{"formula": "3C-carborundum", "sg": "F-43m", "xc": "r2SCAN", "unit-cell parameter a [Å]": 4.356, "ρ_calc [g/cm3]": 3.221, "mean distance to the closest neighbouring atom [Å]": 1.886, "shortest C nearest-neighbour distance [Å]": 1.886, "first-shell C bond distance (max.) [Å]": 1.886, "expt.": "a = 4.37 Å (zincblende), density 3.15 g/cm³ (beta, single crystal)"}
{"formula": "In4P3As", "sg": "P3m1", "xc": "HSE06", "unit-cell parameter a [Å]": 4.202, "cell parameter along the c axis [Å]": 13.79, "ρ_calc [g/cm3]": 4.938, "mean distance to the closest neighbouring atom [Å]": 2.569, "shortest P nearest-neighbour distance [Å]": 2.560, "first-shell P bond distance (max.) [Å]": 2.566}
{"formula": "palladium(II) selenite", "sg": "P2_1/m", "xc": "r2SCAN+rVV10", "unit-cell parameter a [Å]": 3.870, "b-axis length [Å]": 6.384, "cell parameter along the c axis [Å]": 6.113, "ρ_calc [g/cm3]": 5.165, "mean distance to the closest neighbouring atom [Å]": 1.781, "∠(a, c) of the conventional cell [degrees]": 96.41, "expt.": "a = 3.888, b = 6.417, c = 6.105 Å (single crystal, 193 K, single-crystal X-ray diffraction, on the paper's own axes)"}
{"formula": "Hf2ZrS2Se4", "sg": "C2/m", "xc": "r2SCAN+D3(BJ)", "unit-cell parameter a [Å]": 13.87, "b-axis length [Å]": 3.723, "cell parameter along the c axis [Å]": 8.847, "ρ_calc [g/cm3]": 6.249, "mean distance to the closest neighbouring atom [Å]": 2.613, "∠(a, c) of the conventional cell [degrees]": 105.6}
{"formula": "Zn2Hg4Se5Te", "sg": "P3m1", "xc": "r2SCAN", "unit-cell parameter a [Å]": 4.275, "cell parameter along the c axis [Å]": 21.36, "ρ_calc [g/cm3]": 7.152, "mean distance to the closest neighbouring atom [Å]": 2.593, "shortest Te nearest-neighbour distance [Å]": 2.656, "first-shell Te bond distance (max.) [Å]": 2.779}
{"formula": "Mg4Mn4Si3Ge", "sg": "I4mm", "case": "+1.5% axial strain in the [110] direction", "xc": "r2SCAN", "remark": "not the ground state; doubtful: the cells may be in different spin or electronic states, so their differences needn't come from the stated change", "unit-cell parameter a [Å]": 5.563, "cell parameter along the c axis [Å]": 12.87, "ρ_calc [g/cm3]": 3.951, "mean distance to the closest neighbouring atom [Å]": 2.562, "shortest Mg nearest-neighbour distance [Å]": 2.714, "first-shell Mg bond distance (max.) [Å]": 2.954}
{"formula": "Na2HgBr3Cl", "sg": "Cm", "xc": "r2SCAN", "remark": "doubtful: two programs disagree under PBEsol", "unit-cell parameter a [Å]": 14.14, "cell parameter along the c axis [Å]": 8.303, "∠(a, c) of the conventional cell [degrees]": 121.2}
{"formula": "WIn2SbO8", "sg": "Cmmm", "xc": "r2SCAN", "unit-cell parameter a [Å]": 6.697, "b-axis length [Å]": 6.903, "cell parameter along the c axis [Å]": 6.407, "ρ_calc [g/cm3]": 7.436, "mean distance to the closest neighbouring atom [Å]": 1.983}